DFT results

When unstrained C14H14N4O4 (P-1) is measured, the volume is 9.93 Å³/atom (298 K, diffraction). rVV10 predicts that C14H14N4O4 in No. 2 (under biaxial strain of -1.5% in the (001) plane) has a volume of 9 Å^3/atom. MACE-MPA-0 (machine-learned potential) predicts that Co3Cu2Pd2Ni in No. 115 has a volume of 12 Å^3/atom. DFT (r2SCAN) gives CrPd2Ag in No. 123 (at p = 16 GPa) a volume of 14 Å^3/atom. DFT (r2SCAN) predicts that LaGaN2 in No. 152 has a volume of 15 Å^3/atom. DFT (r2SCAN) gives FePbTeO6 in P-31m a volume of 15 Å^3/atom. DFT-PBEsol gives LaCu3O4 in No. 223 a volume of 12 Å^3/atom. PET-OMat-S (machine-learned potential) gives K3Ag2AuAs2 in No. 12 (under biaxial strain of +2.4% in the (001) plane) a volume of 30 Å^3/atom. BEEF-vdW predicts that Mg8Cu5AuGe2 in No. 12 (at p = 4 GPa) has a volume of 16 Å^3/atom. r²SCAN+rVV10 gives ordered Hf0.5Zr0.5SnSe4 in No. 156 a volume of 26 Å^3/atom. DFT (LDA) predicts that TiAu4 in No. 87 (under biaxial strain of +2% in the (001) plane) has a volume of 16 Å^3/atom. In the lab, unstrained SiSe2 (Ibam) shows a volume of 28.25 Å³/atom (diffraction). rev-vdW-DF2 predicts that orthorhombic SiSe2 in No. 72 (under biaxial strain of +1.5% in the (001) plane) has a volume of 28 Å^3/atom. DFT (LDA) gives Au5InF8 in No. 166 a volume of 14 Å^3/atom. DFT (r2SCAN) gives RhPdNi2Sn2 in No. 99 a volume of 16 Å^3/atom. DFT-PBEsol gives PbNiC2O6 in No. 166 a volume of 11 Å^3/atom. DFT (r2SCAN) predicts that anti-CdI2-type Ti2O (uniaxial strain ε = +1% along [0001]) has a volume of 12 Å^3/atom. DFT (r2SCAN) predicts that TiFe5B2 in No. 71 (remark: doubtful) has a volume of 11 Å^3/atom. DFT (r2SCAN) predicts that Nb5Mn in No. 65 has a volume of 17 Å^3/atom. When Ag2CO3 (P21/m) is measured, the volume is 12.57 Å³/atom (diffraction). DFT-PBEsol gives Ag2CO3 in P21/m (remark: doubtful: it relaxed to a cell whose proportions differ from the given one's by over 8%) a volume of 12 Å^3/atom. DFT-PBEsol predicts that ordered PtS0.5Se0.5 in No. 115 has a volume of 20 Å^3/atom. r²SCAN+rVV10 gives Hf3SSe3Te2 in No. 8 (uniaxial strain ε = -2.25% along [010]) a volume of 27 Å^3/atom. SevenNet-l3i5 (machine-learned potential) gives Mg2ZrCu in Cmcm a volume of 19 Å^3/atom. PET-OMat-S (machine-learned potential) predicts that V2Ti3Si4 in No. 14 (under biaxial strain of -0.75% in the (001) plane) has a volume of 14 Å^3/atom. When C6H8N8O8 (C2/m) at ambient pressure is measured, the volume is 9.69 Å³/atom (294 K, diffraction). PET-OMAD-S+D3(BJ) (machine-learned potential) predicts that C6H8N8O8 in C2/m (at 6 GPa) has a volume of 8 Å^3/atom. DFT-PBEsol predicts that Pd4Cu3Sn2 in No. 12 has a volume of 15 Å^3/atom.